Simulation summary

compound	symmetry	system	method	remark	result	measured
1T-PdSe2	P-3m1	+1% uniaxial strain along [0001]	r2SCAN	-	density of states N(E) averaged over approximately E$_F$ ± 0.2 eV 0.373 states/eV per atom; ⟨v$_F$⟩ 4.872 10⁵ m/s; strain energy 0.207 meV/atom; tension-positive uniaxial stress 0.272 GPa	-
ScZrV$_2$Bi$_2$	I4mm, No. 107	-	rev-vdW-DF2	-	density of states N(E) averaged over approximately E$_F$ ± 0.2 eV 0.771 states/eV per atom	-
Ta$_4$Au	I4/m, No. 87	-	LDA	-	density of states N(E) averaged over approximately E$_F$ ± 0.2 eV 0.833 states/eV per atom	-
ScMo$_5$	Cmmm, No. 65	-	rSCAN	-	density of states N(E) averaged over approximately E$_F$ ± 0.2 eV 0.558 states/eV per atom	-
YPdAg$_4$	F-43m, No. 216	in the CaPdAg$_4$ lattice	vdW-DF2	-	density of states N(E) averaged over approximately E$_F$ ± 0.2 eV 0.714 states/eV per atom	-
rock salt tantalum carbide	-	-	r2SCAN	-	density of states N(E) averaged over approximately E$_F$ ± 0.2 eV 0.300 states/eV per atom; ⟨v$_F$⟩ 9.977 10⁵ m/s; ħω_p (directional average) 8.450 eV; bulk resistivity × MFP, directional mean 6.989 10⁻¹⁶ Ω m²	plasma energy = 7.9 eV (fit to optical phase data)
ZrVBi	I4/mmm	on the lattice of ZrVSb	r²SCAN+D3(BJ)-ATM	-	density of states N(E) averaged over approximately E$_F$ ± 0.2 eV 0.561 states/eV per atom	-
Ca$_4$Pt$_2$FeNiN$_2$	I4/mmm, No. 139	-	r2SCAN	-	density of states N(E) averaged over approximately E$_F$ ± 0.2 eV 0.257 states/eV per atom; DOS spin polarization near E$_F$ 59.60 %; maximum spin magnetic moment on a single atom 2.224 μ_B	-
NbO	R-3m	-	r2SCAN	-	density of states N(E) averaged over approximately E$_F$ ± 0.2 eV 0.436 states/eV per atom; ⟨v$_F$⟩ 7.665 10⁵ m/s	-
SrNiSnN	P4/nmm, No. 129	-	OFR2	doubtful	density of states N(E) averaged over approximately E$_F$ ± 0.2 eV 0.270 states/eV per atom	-
Sr$_2$Ge$_3$Al	P-6m2, No. 187	-	LDA	doubtful	density of states N(E) averaged over approximately E$_F$ ± 0.2 eV 0.413 states/eV per atom	-
PtCu	Pmmn, No. 59	-	r2SCAN	-	density of states N(E) averaged over approximately E$_F$ ± 0.2 eV 0.832 states/eV per atom; ⟨v$_F$⟩ 3.626 10⁵ m/s; G$_{VRH}$ 52.75 GPa; aggregate Young's modulus Y (VRH) 146.2 GPa; ν$_H$ 0.386; longitudinal sound velocity v$_l$ (polycrystalline) 4.239 km s⁻¹	-
Ti$_4$TaV$_3$Mn$_2$	Amm2, No. 38	uniaxial strain ∥ [100]: +1%	HSE03+SOC	-	density of states N(E) averaged over approximately E$_F$ ± 0.2 eV 0.886 states/eV per atom	-
Au2CdGeSe2Te2	Fmm2	-	LDA	-	density of states N(E) averaged over approximately E$_F$ ± 0.2 eV 0.138 states/eV per atom	-
Li$_5$Ga$_4$	P-3m1, No. 164	-	PBEsol	-	density of states N(E) averaged over approximately E$_F$ ± 0.2 eV 0.134 states/eV per atom	-
tetragonal SrCoCu2O4	P4/mmm	-	PBEsol	-	density of states N(E) averaged over approximately E$_F$ ± 0.2 eV 0.714 states/eV per atom; DOS spin polarization near E$_F$ -77.44 %; maximum spin magnetic moment on a single atom 1.278 μ_B	-
Pt5AlGe	P4/mmm	-	optB88-vdW	-	density of states N(E) averaged over approximately E$_F$ ± 0.2 eV 0.475 states/eV per atom	-
CoNiZn2	P4/mmm	-	optB88-vdW	-	density of states N(E) averaged over approximately E$_F$ ± 0.2 eV 0.620 states/eV per atom; ⟨v$_F$⟩ 3.032 10⁵ m/s	-
Ti$_2$Ni$_3$	C2/m, No. 12	-	LDA	-	density of states N(E) averaged over approximately E$_F$ ± 0.2 eV 0.955 states/eV per atom	-
Rh$_5$Cu	P4/mmm, No. 123	at p = 4 GPa	SG4	-	density of states N(E) averaged over approximately E$_F$ ± 0.2 eV 1.260 states/eV per atom	-
ZrMoSe3Te	P3m1	-	vdW-DF-cx	-	density of states N(E) averaged over approximately E$_F$ ± 0.2 eV 0.484 states/eV per atom	-
ZrNb$_2$WP$_4$	Pmm2, No. 25	-	OFR2	-	density of states N(E) averaged over approximately E$_F$ ± 0.2 eV 0.381 states/eV per atom	-
Mo$_2$Ru$_3$Al	Cmmm, No. 65	-	r²SCAN+SOC	-	density of states N(E) averaged over approximately E$_F$ ± 0.2 eV 0.785 states/eV per atom	-
MgTaIr$_2$	Fm-3m, No. 225	-	HSE06	-	density of states N(E) averaged over approximately E$_F$ ± 0.2 eV 0.705 states/eV per atom; ⟨v$_F$⟩ 4.385 10⁵ m/s	-